DFT results

crystal & symmetry & case & method & remark & result & measured \\
\hline
calcium cadmium tungsten oxide (Ca2CdWO6) & #146 & - & r2SCAN & doubtful: two programs disagree under PBEsol & lattice parameter c 14.30 Å & - \\
Ge3Hf3N8 & #166 & +3% isotropic strain within the (11-20) plane & r2SCAN & - & lattice parameter c 15.80 Å; calculated density 8.475 g/cm3; average distance from each atom to its closest neighbor 2.040 Å; minimum first-shell coordination distance d_min of Hf 2.016 Å; d_max from Hf to its first coordination shell 2.234 Å; (11-20) out-of-plane strain -2.124 % & - \\
Ge2HfO8Zr & #119 & +1.6% isotropic strain within the (100) plane & r2SCAN & - & lattice parameter c 6.367 Å; calculated density 6.285 g/cm3; average distance from each atom to its closest neighbor 1.813 Å; minimum first-shell coordination distance d_min of Ge 1.752 Å; d_max from Ge to its first coordination shell 1.757 Å; (100) out-of-plane strain -0.950 % & - \\
intermetallic CrRh4 & #87 & -0.5% [100] uniaxial strain & r2SCAN & - & lattice parameter c 3.813 Å; calculated density 11.31 g/cm3; average distance from each atom to its closest neighbor 2.661 Å; minimum first-shell coordination distance d_min of Cr 2.658 Å; d_max from Cr to its first coordination shell 2.691 Å; mean ε_trans 0.153 % & - \\
N2O2Pt & #166 & under 1 GPa & HSE06+D3 & doubtful: two programs disagree under rVV10 & lattice parameter c 23.73 Å & - \\
indium manganese gallium fluoride (InMnGaF6) & #149 & - & HSE06 & doubtful: two programs disagree under PBEsol & lattice parameter c 5.968 Å; average distance from each atom to its closest neighbor 2.033 Å; minimum first-shell coordination distance d_min of F 1.906 Å & - \\
trigonal AgC2N3 & P3121 & - & r2SCAN & - & lattice parameter c 23.85 Å; calculated density 3.365 g/cm3; average distance from each atom to its closest neighbor 1.334 Å; minimum first-shell coordination distance d_min of N 1.167 Å; d_max from N to its first coordination shell 1.283 Å & a = 3.601, c = 22.868 Å (single crystal, X-ray diffraction) \\
tin silicide (SnSi3) & #115 & +1.5% [100] uniaxial strain & r2SCAN & - & lattice parameter c 5.719 Å; calculated density 3.572 g/cm3; average distance from each atom to its closest neighbor 2.443 Å; minimum first-shell coordination distance d_min of Si 2.398 Å; d_max from Si to its first coordination shell 2.572 Å; mean ε_trans -0.315 % & - \\
sodium silver fluoride (NaAgF6) & #148 & - & r2SCAN & - & lattice parameter c 14.63 Å; calculated density 3.666 g/cm3; average distance from each atom to its closest neighbor 1.943 Å; minimum first-shell coordination distance d_min of F 1.890 Å; d_max from F to its first coordination shell 1.890 Å & - \\
manganese gallium germanide (MnGaGe) & #129 & -3.6% isotropic strain within the (100) plane & r2SCAN & - & lattice parameter c 5.683 Å; calculated density 7.267 g/cm3; average distance from each atom to its closest neighbor 2.446 Å; minimum first-shell coordination distance d_min of Ga 2.416 Å; d_max from Ga to its first coordination shell 2.820 Å; (100) out-of-plane strain 2.168 % & unstrained MnGaGe (Cu2Sb type, P4/nmm): a = 3.963, c = 5.895 Å \\
potassium thallium oxide (KTlO) & #166 & - & HSE06+D3 & doubtful: two programs disagree under rev-vdW-DF2 & lattice parameter c 32.55 Å; mean distance between the potassium site and the 4 closest atoms 2.708 Å & - \\
Hf2MnAu & P4/mmm & - & r2SCAN & doubtful & lattice parameter c 6.749 Å & - \\
niobium nitride (Nb4N5) & #87 & +0.75% [100] uniaxial strain & r2SCAN & - & lattice parameter c 4.272 Å; calculated density 7.204 g/cm3; average distance from each atom to its closest neighbor 2.110 Å; minimum first-shell coordination distance d_min of N 2.079 Å; d_max from N to its first coordination shell 2.231 Å; mean ε_trans -0.137 % & unstrained Nb4N5 (I4/m): a = 6.853, c = 4.27 Å (powder) \\
intermetallic RuCoGa2 & #12 & - & r2SCAN & - & lattice parameter c 2.975 Å; calculated density 9.866 g/cm3; average distance from each atom to its closest neighbor 2.539 Å; mean separation ⟨d⟩ between ruthenium and its 8 closest neighbors 2.539 Å & - \\
intermetallic CaCuZn2 & #160 & - & r2SCAN & doubtful: two programs disagree under PBEsol & lattice parameter c 15.17 Å & - \\
yttrium gallium nitride (YGaN2) & #115 & -0.5% [100] uniaxial strain & r2SCAN & - & lattice parameter c 4.875 Å; calculated density 5.298 g/cm3; average distance from each atom to its closest neighbor 2.071 Å; minimum first-shell coordination distance d_min of Ga 2.018 Å; d_max from Ga to its first coordination shell 2.023 Å; mean ε_trans 0.160 % & - \\
GeSi2Sn & #156 & -2% isotropic strain within the (10-10) plane & r2SCAN & - & lattice parameter c 6.624 Å; calculated density 4.399 g/cm3; average distance from each atom to its closest neighbor 2.425 Å; minimum first-shell coordination distance d_min of Sn 2.539 Å; d_max from Sn to its first coordination shell 2.566 Å; (10-10) out-of-plane strain 1.064 % & - \\
intermetallic TiAu4 & #87 & +1.5% [100] uniaxial strain & r2SCAN & - & lattice parameter c 3.931 Å; calculated density 16.32 g/cm3; average distance from each atom to its closest neighbor 2.803 Å; minimum first-shell coordination distance d_min of Au 2.784 Å; d_max from Au to its first coordination shell 3.085 Å; mean ε_trans -0.607 % & unstrained TiAu4 (NiMo4 type, I4/m): c = 3.976 Å \\
GeLi2SSe2 & #44 & - & HSE06 & doubtful: two programs disagree under PBEsol & lattice parameter c 5.868 Å & - \\
hafnium telluride (Hf3Te2) & #139 & +1.5% [100] uniaxial strain & r2SCAN+D3(BJ) & - & lattice parameter c 18.17 Å; calculated density 10.59 g/cm3; average distance from each atom to its closest neighbor 2.941 Å; minimum first-shell coordination distance d_min of Hf 2.923 Å; d_max from Hf to its first coordination shell 3.737 Å; mean ε_trans -0.510 % & unstrained Hf3Te2 (I4/mmm): a = 3.684, c = 17.901 Å (cell quoted from ICSD entry 75936) \\
Sc2ZnGeN4 & I-4 & +1.6% biaxial strain in the (110) plane & r2SCAN & - & lattice parameter c 9.501 Å; calculated density 4.513 g/cm3; average distance from each atom to its closest neighbor 1.963 Å; minimum first-shell coordination distance d_min of N 1.887 Å; d_max from N to its first coordination shell 2.123 Å; (110) out-of-plane strain -1.522 % & - \\
Ta2TiMoSi4 & Pmm2 & - & r2SCAN & doubtful & lattice parameter c 5.092 Å & - \\
powellite (CaMoO4) & - & +3% [110] uniaxial strain & HSE06 & - & lattice parameter c 11.37 Å; calculated density 4.170 g/cm3; average distance from each atom to its closest neighbor 1.876 Å; minimum first-shell coordination distance d_min of Mo 1.761 Å; d_max from Mo to its first coordination shell 1.766 Å; mean ε_trans -0.851 % & unstrained CaMoO4 (I41/a): a = 5.23, c = 11.44 Å; unstrained CaMoO4 (powellite, I41/a): density 4.26 g/cm³ \\
vanadium fluoride (VF5) & #85 & under 6 GPa & HSE06+D3 & doubtful: two programs disagree under rVV10 & lattice parameter c 4.156 Å; average distance from each atom to its closest neighbor 1.712 Å; minimum first-shell coordination distance d_min of F 1.694 Å; relative volume change -23.75 % & - \\
OSrTeZn & #186 & +0.75% isotropic strain within the (10-10) plane & r2SCAN & - & lattice parameter c 12.47 Å; calculated density 5.199 g/cm3; average distance from each atom to its closest neighbor 2.232 Å; minimum first-shell coordination distance d_min of Sr 2.482 Å; d_max from Sr to its first coordination shell 2.490 Å; (10-10) out-of-plane strain -0.522 % & - \\
Mg2Se3Te2Zn3 & #160 & - & HSE06 & doubtful: two programs disagree under PBEsol & lattice parameter c 52.18 Å & - \\
BN4PSi & #146 & +4.5% isotropic strain within the (10-10) plane & r2SCAN & - & lattice parameter c 14.16 Å; calculated density 2.377 g/cm3; average distance from each atom to its closest neighbor 1.523 Å; minimum first-shell coordination distance d_min of B 1.454 Å; d_max from B to its first coordination shell 1.495 Å; (10-10) out-of-plane strain -1.789 % & - \\
intermetallic Ti2Bi & #139 & +3% isotropic strain within the (100) plane & r2SCAN & - & lattice parameter c 14.70 Å; calculated density 8.120 g/cm3; average distance from each atom to its closest neighbor 2.917 Å; minimum first-shell coordination distance d_min of Bi 2.917 Å; d_max from Bi to its first coordination shell 3.031 Å; (100) out-of-plane strain -4.276 % & - \\
intermetallic Ta7Pt & #139 & -1.5% [100] uniaxial strain & r2SCAN & - & lattice parameter c 13.24 Å; calculated density 17.42 g/cm3; average distance from each atom to its closest neighbor 2.796 Å; minimum first-shell coordination distance d_min of Pt 2.813 Å; d_max from Pt to its first coordination shell 2.846 Å; mean ε_trans 0.537 % & - \\
tantalum selenide (Ta3Se2) & #139 & - & rVV10 & doubtful & lattice parameter c 17.30 Å & - \\
intermetallic PtNi4 & #87 & -4.5% [110] uniaxial strain & r2SCAN & - & lattice parameter c 3.683 Å; calculated density 12.46 g/cm3; average distance from each atom to its closest neighbor 2.435 Å; minimum first-shell coordination distance d_min of Pt 2.493 Å; d_max from Pt to its first coordination shell 2.587 Å; mean ε_trans 1.699 % & - \\
Hf2S & P63/mmc & -1.2% biaxial strain in the (10-10) plane & r2SCAN & - & lattice parameter c 11.60 Å; calculated density 11.26 g/cm3; average distance from each atom to its closest neighbor 2.608 Å; minimum first-shell coordination distance d_min of Hf 2.608 Å; d_max from Hf to its first coordination shell 2.617 Å; (10-10) out-of-plane strain 1.074 % & unstrained Hf2S (P63/mmc): a = 3.37, c = 11.79 Å (X-ray diffraction), density 11 g/cm³ (x-ray) \\